Simulation summary

crystal & symmetry & measured & functional & remark & result \\
\hline
RbBO2 & R-3c & a = 13.21, c = 7.78 Å & LAK & - & lattice constant a 13.158 Å; lattice constant c 7.622 Å \\
Heusler Cu$_2$NiSn & - & Cu2NiSn (alloy, Fm-3m): formation enthalpy -56.39 kJ/mol (298 K, tin solution drop calorimetry) & r2SCAN & - & energy of formation 0.07 eV/atom \\
Ag$_2$GeS$_3$ & Cmc2$_1$, No. 36 & optical gap 2.04 eV (extrapolated as for an indirect gap, at an unstated temperature, by diffuse reflectance, on a polycrystalline sample) & HSE06 & - & theoretical band gap 1.71 eV \\
alpha-zirconium & P6$_3$/mmc, No. 194 & bulk modulus 94.9 GPa (hcp) & RPBE & - & bulk modulus 89 GPa \\
MoSi2-type OsAl$_2$ & - & - & r2SCAN & - & volume 13.8 Å³/atom \\
rock-salt RbF & Fm-3m & C44 9.25 GPa (300 K) & r2SCAN & - & elastic constant C33 64.8 GPa; elastic constant C44 9.2 GPa; elastic constant C66 9.2 GPa \\
BaTiSi3O9 & P-6c2 & - & optB86b-vdW & - & energy of formation -3.08 eV/atom \\
EuIrGe3 & I4mm & - & BLYP & - & isotropic shear modulus 31.9 GPa; isotropic Young's modulus 83.7 GPa; isotropic Poisson's ratio 0.310; elastic constant C11 128 GPa; elastic constant C12 37.8 GPa; elastic constant C13 50.9 GPa \\
α-BiB3O6 & C2 & electronic permittivity 3.3 (monoclinic, single crystal, along c, 300 K, polarized IR reflectivity) & revPBE+D3 & - & electronic permittivity 3.60 \\
cubic calcium zirconate & - & - & BLYP & - & theoretical least direct gap 3.68 eV \\
Fe3Si & Fm-3m & shear modulus 88 GPa (experimental value quoted from Rausch and Kayser), Young's modulus 203.07 GPa, C11 232 GPa (single crystal, 293 K, ultrasonic), C12 156 GPa (single crystal, 293 K, ultrasonic) & optB86b-vdW & - & isotropic shear modulus 103 GPa; isotropic Young's modulus 269 GPa; isotropic Poisson's ratio 0.304; elastic constant C11 307 GPa; elastic constant C12 190 GPa; elastic constant C13 190 GPa \\
KI (potassium iodide) & Fm$\bar{3}$m, No. 225 & KI (Fm-3m): highest zone-centre phonon 101 cm⁻¹ (film, far-infrared transmission) & r2SCAN+rVV10 & without LO-TO splitting & top optical phonon 110 cm-1 \\
Na$_3$Sn$_2$ClF$_6$ & R$\bar{3}$c, No. 167 & - & r2SCAN & - & cohesive energy 3.93 eV per atom \\
alpha-tellurium dioxide & - & formation enthalpy -321.9 kJ/mol (selected average of published calorimetric and EMF values) & vdW-DF2 & - & energy of formation -1.13 eV/atom \\
rock-salt yttrium antimonide & - & bulk modulus 66 GPa (NaCl type) & PBE0 & - & bulk modulus 64 GPa \\
1T-zirconium disulfide & - & - & PET-OMATPES (a learned potential that was trained on r2SCAN), at its own relaxed structure and not DFT's & - & volume 24.1 Å³/atom \\
CdI2-type tin diselenide & - & band gap 0.97 eV (trigonal, indirect) & HSEsol & - & theoretical band gap 1.30 eV \\
rock-salt CsF & Fm-3m & - & LAK & - & theoretical least direct gap 6.07 eV \\
rutile SnO2 & P42/mnm & - & HSE06+D3 & the highest polar mode's & TO phonon at Γ 621 cm⁻¹ \\
1T-VSe2 & P-3m1 & a = 3.348, c = 6.122 Å (CdI2 type) & HSE06 & - & lattice constant a 3.434 Å; lattice constant c 6.877 Å \\
Na2Ti6O13 & C2/m & band gap 3.5 eV (powder) & r2SCANh & - & theoretical band gap 4.38 eV \\
CuCd(SeO$_3$)$_2$ & P2$_1$/c, No. 14 & - & r2SCAN+U & - & net moment 0.10 μB/atom \\
InSb (indium antimonide) & - & zone-centre TO phonon 179.2 cm⁻¹ & r2SCAN+D3 & - & TO phonon at Γ 178 cm⁻¹ \\
CoPt3 & Pm-3m & - & vdW-DF-cx & - & energy of formation -0.05 eV/atom \\
1T-titanium diselenide & - & - & rev-vdW-DF2 & without LO-TO splitting & top optical phonon 295 cm-1 \\
tetragonal sodium thioantimonate & P$\bar{4}$2$_1$c, No. 114 & a = 7.145, c = 7.277 Å (tetragonal) & vdW-DF3-opt2 & - & lattice constant a 7.087 Å; lattice constant c 7.238 Å \\
Rb$_2$AgVS$_4$ & Fddd, No. 70 & volume 28.16 Å³/atom (diffraction) & PBE0 & - & volume 29.2 Å³/atom \\
CoP3 & Im-3 & bulk modulus 152 GPa (skutterudite) & B3LYP & - & bulk modulus 133 GPa \\
antifluorite lithium telluride & - & volume 22.93 Å³/atom (diffraction) & optB88-vdW & - & volume 22.9 Å³/atom \\
SrZrO3 & Pnma & a = 4.1 Å (perovskite, on the paper's own axes) & r2SCANh & - & lattice constant a 5.828 Å; lattice constant b 8.193 Å; lattice constant c 5.783 Å \\
rhombohedral bismuth selenide & - & a = 4.14, c = 28.6 Å (Sb2Te3 type) & MS2 & - & lattice constant a 4.128 Å; lattice constant c 30.087 Å \\
zinc gallate spinel & - & refractive index 1.936 (spinel, single crystal, at 800 nm, ellipsometry) & HSE06+D3 & of the electrons alone, at long wavelengths & refractive index 1.90; birefringence 0.000 \\